BaCaHgAs2 in I-4m2 | r2SCAN+rVV10 | magnetization M: 0.0 μ_B/atom
orthorhombic Be1 Br1 Cl1 in Cmc2₁, orthorhombic | HSE06+D3 | magnetization M: 0.0 μ_B/atom
tetragonal Hf1 O6 Zr2 in I4₁/amd, tetragonal | HSE06 | calculated Eg: 5.6 eV
triclinic Cr1 O3 V1 in P1, triclinic | r2SCAN+rVV10 | E_f: -2.6 eV per atom
tetragonal water (H₂O) in I4₁/amd, tetragonal | r2SCAN+rVV10 | E_f: -1.1 eV per atom; vs experiment: H2O (ice I (hexagonal), P63/mmc): formation enthalpy -292.72 kJ/mol (273 K)
tetragonal B6 Fe4 O13 in I4̄2m, tetragonal | r2SCAN+U | crystal density: 3.85 g/cm³ | energy above the convex hull of competing phases: -18 meV per atom
tetragonal Au1 Br1 Cl2 Cs1 in P4/mmm, tetragonal | r2SCAN | mean atomic volume: 32 Å3/atom
trigonal Hf1 Pd1 Se2 in P3̄m1, trigonal | HSEsol | mean atomic volume: 19 Å3/atom
monoclinic ferrous pyrophosphate (Fe₂P₂O₇) in C2/c, monoclinic | r2SCAN+U | magnetization M: 0.0 μ_B/atom
orthorhombic S3 Sn1 Sr1 in Pnma, orthorhombic | r2SCAN+rVV10 | mean atomic volume: 23 Å3/atom
monoclinic Cl3 O10 Se2 Tb5 in C2/m, monoclinic | HSE06 | crystal density: 6.15 g/cm³ | energy above the convex hull of competing phases: 7 meV per atom
orthorhombic Ge1 O1 S2 Sr1 in P2₁2₁2₁, orthorhombic | HSE06 | calculated Eg: 4.4 eV; vs experiment: band gap 3.9 eV (298 K, UV-vis diffuse reflectance)
rhombohedral Hf1 Re1 Tc3 Zr1 in R3m, rhombohedral | r2SCAN | E_f: -0.4 eV per atom
trigonal Ba1 K2 S2 in P3̄m1, trigonal | r2SCAN | mean atomic volume: 33 Å3/atom
TmPdGa in Pnma | PBE | E_f: -0.9 eV per atom
hexagonal Ba1 Hg1 Sn1 in P6̄m2, hexagonal | r2SCAN | mean atomic volume: 35 Å3/atom; vs experiment: Ba1 Hg1 Sn1 (P63/mmc): volume 33.17 Å³/atom (diffraction)
monoclinic potassium tungstate (K₂WO₄) in C2/m, monoclinic | PBE | calculated direct band gap: 4.69 eV
CsCl-type TiOs | derived from r2SCAN and from the RPA on formation and cohesion (on PBE's orbitals) | RPA correction to E_form: 0.09 eV per atom
Ba2Ag5BiTe6 in C2/m | r2SCAN+rVV10 | magnetization M: 0.0 μ_B/atom
orthorhombic Ba2 Fe1 Nd1 O5 in Ima2, orthorhombic | r2SCAN+U | crystal density: 6.36 g/cm³ | energy above the convex hull of competing phases: 12 meV per atom
Tl6GeO4(AsO4) in P3 | r2SCAN | crystal density: 7.52 g/cm³ | energy above the convex hull of competing phases: 54 meV per atom | cohesion energy: 3.76 eV per atom | electronic density of states at the Fermi level N(EF): 0.30 per eV per atom
tetragonal Ag1 Ba1 P2 Zn1 in I4̄m2, tetragonal | r2SCAN | E_f: -0.6 eV per atom
monoclinic Ag1 Au2 Bi2 K3 in C2/m, monoclinic | r2SCAN+rVV10 | compression modulus: 24 GPa
monoclinic lutetium(III) selenide (Lu₂Se₃) in P2₁/m, monoclinic | r2SCAN+rVV10 | crystal density: 7.96 g/cm³ | energy above the convex hull of competing phases: 44 meV per atom | cohesion energy: 5.51 eV per atom
CsKCrI4 in I-4m2 | r2SCAN | largest local moment: 3.70 μB | magnetization: 0.00 T | min(E_non-FM) − EFM: -1 meV per magnetic atom
rock-salt CsH in Fm-3m | r2SCAN | ion-clamped dielectric constant (r²SCAN): 2.86
orthorhombic Au1 Li1 S1 in Cmme, orthorhombic, gap: HSE06, wavelength: 589, thickness: 500 | r2SCAN+rVV10 | calculated Kane parameter Ep for the transition across the lowest direct bandgap: 0.78 eV
orthorhombic Cl6 Fe1 Li1 Ni1 in Pnn2, orthorhombic | r2SCAN+U | mean atomic volume: 20 Å3/atom
cubic Ca1 F6 Re1 in Fm3̄m, cubic | r2SCAN | magnetization M: 0.0 μ_B/atom
KLiTiF6 in P4/nmm | r2SCAN+U | E_f: -3.5 eV per atom
orthorhombic Eu3 Pb1 Te4 in Pmmm, orthorhombic | r2SCAN+rVV10 | crystal density: 7.02 g/cm³ | energy above the convex hull of competing phases: 13 meV per atom | cohesion energy: 4.13 eV per atom | electronic density of states at the Fermi level N(EF): 0.06 per eV per atom
hexagonal lanthanum disilicide (LaSi₂) in P6/mmm, hexagonal | linear response in PBEsol | electron-phonon interaction constant λ: 0.94